DFT results

Compound; Symmetry; observed; Method; V/N [Å^3/atom]
wurtzite CdS; P63mc; volume 25.12 Å³/atom (diffraction); MACE-MPA-0 (machine-learned potential); 26
TiHfGe2Si2; C2, monoclinic; -; DFT-PBEsol; 16
PbSe; Cmcm, orthorhombic; PbSe (Fm-3m): volume 28.45 Å³/atom (120 K, diffraction); rev-vdW-DF2; 29
BiSb3Se2Te4; Cm, monoclinic; -; PBE+D4; 31
Cd4TeSe3; P63mc, hexagonal; -; bond-order (force field); 29
cubic LaTiO3; Pm-3m; volume 12.05 Å³/atom (diffraction); DFT-PBEsol; 12
Ru4GeSn3; R3, rhombohedral; -; MACE-MPA-0 (machine-learned potential); 17
TiMo; Pm-3m, cubic; -; EAM (force field); 16
CoPt2CuAl8; Cmmm; -; DFT-PBE; 17
Au5W3; Im-3m, cubic; -; PET-OMat-S (machine-learned potential); 17
BeLiBO3; P-1, triclinic; volume 8.54 Å³/atom (293 K, diffraction); PET-OMat-S (machine-learned potential); 9
2H-CuGaO2; P63/mmc; CuGaO2 (R-3m): volume 11.32 Å³/atom (diffraction); PET-OMAD-S (machine-learned potential); 11
VTiP2Te6; C2, monoclinic; -; rVV10; 29
B2 RuAl; -; volume 13.39 Å³/atom (diffraction); RPBE; 14
CoAlO3; R-3; -; DFT-PBEsol; 8
ilmenite-type NbLiO3; R-3, rhombohedral; volume 11.26 Å³/atom (diffraction); DFT-PBEsol; 11
SnPbCs2BrCl5; I4mm, tetragonal; -; DFT (r2SCAN); 36
HfW2ZrSi4; Pm; -; DFT (r2SCAN); 16
MgZnO2; P3m1; -; SevenNet-0+D3(BJ) (machine-learned potential); 12
W2C; Pbcn; -; DFT-PBEsol; 12
AlSe; C2/m, monoclinic; -; MACE-MPA-0+D3(BJ) (machine-learned potential); 26
Al6CuIrMo; I4mm, tetragonal; -; PET-MAD-S 1.6 (machine-learned potential); 17
InAlLi2Se4; I-4, tetragonal; -; DFT (r2SCAN); 25
Ta2C; Fd-3m, cubic; Ta2C (P-3m1): volume 13.77 Å³/atom (293 K, diffraction); DFT-PBE; 14
In2ScLa3; P-3m1, trigonal; -; DFT-PBE; 31
TiMoN2; P-6m2; -; DFT (LDA); 9
Co2Cr; I4/mmm, tetragonal; -; MEAM (force field); 11
Nb2AlC MAX phase; P63/mmc; -; DFT-PBEsol; 14
Ni2GeSi; Pmc21, orthorhombic; -; DFT-PBEsol; 12
SnSi5C6; Cm; -; DFT-PBEsol; 11
NiNa2F6; Fm-3m, cubic; -; PET-MAD-S 1.6 (machine-learned potential); 12
Al; Fm-3m; volume 16.41 Å³/atom (diffraction); SCAN; 16